- Sc2In2AlGaN6 in Pm, no. 6, (010) in-plane biaxial strain of +1%, no out-of-plane cell relaxation: PET-MAD-S 1.6 (machine-learned potential) strain energy 3.613 meV per atom, mean in-plane stress σ∥ (positive = tensile) 5.110 GPa
- YGeSbTe4 in I-4m2: PBEsol computed band-gap energy 0.00 eV
- HfMoN2 in P-3m1, no. 164, -0.8% (11-20) biaxial strain: r2SCAN density of states within about 0.2 eV of the Fermi energy 0.287 states/eV per atom, avg. Fermi velocity vF 3.930 10⁵ m/s, strain energy 2.794 meV per atom, mean in-plane stress σ∥ (positive = tensile) -5.448 GPa
- magnesium metagermanate in P4mm, no. 99, under an applied pressure of 0.5 GPa: GW (G0W0 from LDA) computed minimum direct band gap 4.577 eV; vs expt.: MgGeO3 (Pbca) at ambient pressure: optical gap 5.68 eV (polycrystal, 295 K, diffuse reflectance)
- HfV3Si4 in Pmm2, no. 25, +1% (100) biaxial strain: PBE volume 14.5 Å3/atom
- LiRuGa2 in Fm-3m: PBEsol density of states within about 0.2 eV of the Fermi energy 0.425 states/eV per atom, avg. Fermi velocity vF 7.025 10⁵ m/s
- InGaS2 in P-6m2, no. 187: MACE-MPA-0+D3(BJ) (machine-learned potential) formation energy per atom -0.65 eV per atom
- WSSe in P-6m2, -1% biaxial strain in the (0001) plane: PBE+D3(BJ) electron effective mass 0.44 m_0
- MoReS4 in P-6m2, no. 187: SCAN density of states within about 0.2 eV of the Fermi energy 0.565 states/eV per atom
- Ba2PbTi3O9 in P-3m1: r2SCAN directionally averaged hole effective mass (harmonic mean) 0.830 m_0
- half-Heusler TiPtSn, +3% (001) biaxial strain: PBEsol computed minimum direct band gap 1.265 eV
- Co3Fe in C2/m, no. 12, +1.2% (001) biaxial strain: MEAM (force field) strain energy 2.545 meV per atom, mean in-plane stress σ∥ (positive = tensile) 2.987 GPa
- Sr2H2ClBr in P4mm, +4.5% shear strain between [110] and [001]: PBEsol average nearest-neighbour interatomic distance 2.648 Å, shortest H–neighbor distance in the first coordination shell 2.439 Å, distance from H to its farthest first-shell neighbor 2.497 Å
- PbCaRu2O6 in I-42m, no. 121: MACE-MPA-0 (machine-learned potential) (remark: without LO-TO splitting) highest-frequency Γ mode without LO–TO splitting 581 cm-1
- Pt2Ni3Ge2Si3 in P3m1, no. 156, under an applied pressure of 3 GPa: PBEsol density of states within about 0.2 eV of the Fermi energy 0.447 states/eV per atom
- Ni2CuInBi in P3m1, no. 156: WC density of states within about 0.2 eV of the Fermi energy 0.361 states/eV per atom
- W2PtNi in Pmmm, no. 47, +1.5% (001) biaxial strain: PBE (remark: doubtful) strain energy 11.53 meV per atom
- HfGeSi2O8 in Cmm2: PBEsol formation energy per atom -2.65 eV per atom
- MoSSe, two-dimensional crystal, strained -1% along both in-plane axes: PBEsol IP 5.57 eV
- Ba2ZrTiO6 in P4mm, no. 99: rigid-ion Morse (force field) (remark: doubtful; without LO-TO splitting) highest-frequency Γ mode without LO–TO splitting 856 cm-1
- CoNi3Al4 in Pm: PBE density of states within about 0.2 eV of the Fermi energy 0.435 states/eV per atom
- chalcopyrite cadmium silicon arsenide: PBEsol ρ 5.072 g cm⁻³, average nearest-neighbour interatomic distance 2.434 Å, lattice constant a 5.884 Å, cell length c 10.98 Å, average distance from the Cd site to its 4 nearest neighbors 2.628 Å; vs expt.: density 5.12 g/cm³ (chalcopyrite, 298 K, X-ray), a = 5.884, c = 10.882 Å (chalcopyrite, 298 K)
- NbTaN2 in P-6m2, -0.5% biaxial strain in the (0001) plane: PBE lattice constant a 2.961 Å, cell length c 16.84 Å, ρ 11.76 g cm⁻³, average nearest-neighbour interatomic distance 2.207 Å, shortest Ta–neighbor distance in the first coordination shell 2.204 Å, distance from Ta to its farthest first-shell neighbor 2.220 Å
- RuCuAl in F-43m, no. 216, -1.5% (111) biaxial strain: vdW-DF2 computed band-gap energy 0.00 eV
- indium nitride in P-6m2, no. 187, P-6m2 before relaxation: r2SCAN+D3(BJ) (remark: doubtful: it includes the strain energy of another functional's geometry) total energy per atom referenced to the wurtzite (B4) structure 376.8 meV per atom
- WMoSe2Te2, two-dimensional crystal: HSEsol EA 3.66 eV
- Hf2SeSCl4 in P4/mmm: rev-vdW-DF2 volume 30.9 Å3/atom
- SiGe in P63/mmc, no. 194, +2.4% strain along the [11-20] axis, no transverse cell relaxation: PBE0@PBE computed minimum direct band gap 1.632 eV
- Ta4Ru2N3 in C2/m, no. 12: MACE-MPA-0 (machine-learned potential) bulk modulus 235 GPa
- BiSb3SeTe5 in Cm: PBE+D3(BJ) volume 31.1 Å3/atom
- Sr2NbInO6 in Fm-3m, no. 225, under an applied pressure of 1.5 GPa: PBE lattice constant a 8.222 Å, ρ 5.723 g cm⁻³, average nearest-neighbour interatomic distance 2.179 Å, shortest O–neighbor distance in the first coordination shell 1.978 Å, distance from O to its farthest first-shell neighbor 2.133 Å, volumetric strain -1.001 %
- K2TaBiO6 in Fm-3m, no. 225: AM05 (remark: doubtful) directionally averaged hole effective mass (harmonic mean) 1.410 m_0